DFT results

According to DFT-PBE, cubic SrVO3 [Pm-3m] (AFM, alternating (111) planes) has a mean atomic volume of 11.5 A^3/atom. In experiments on SrVO3 (Pm-3m), the volume is 11.32 Å³/atom (diffraction).

According to DFT-PBE, InGaAlN3 [P3m1] has a mean atomic volume of 12.8 A^3/atom.

At the MACE-MPA-0 (machine-learned potential) level, AuSbSn2O6 [Pmm2] shows a mean atomic volume of 14.0 A^3/atom.

At the DFT-PBE level, Ce2O2S [P-3m1] shows a mean atomic volume of 18.4 A^3/atom.

At the SevenNet-0 (machine-learned potential) level, LaBiAl2O6 [R32] shows a mean atomic volume of 11.1 A^3/atom.

At the SevenNet-0 (machine-learned potential) level, IrNi [R-3m] shows a mean atomic volume of 12.9 A^3/atom.

According to PW91, MgPtAs2 [R3m] has a mean atomic volume of 25.0 A^3/atom.

According to PET-MAD-S 1.6 (machine-learned potential), CsCl-type ruthenium monoaluminide (ε_biax = +0.5% in the (111) plane) has a mean atomic volume of 13.3 A^3/atom. Experiment gives unstrained RuAl (Pm-3m) a volume of 13.39 Å³/atom (diffraction).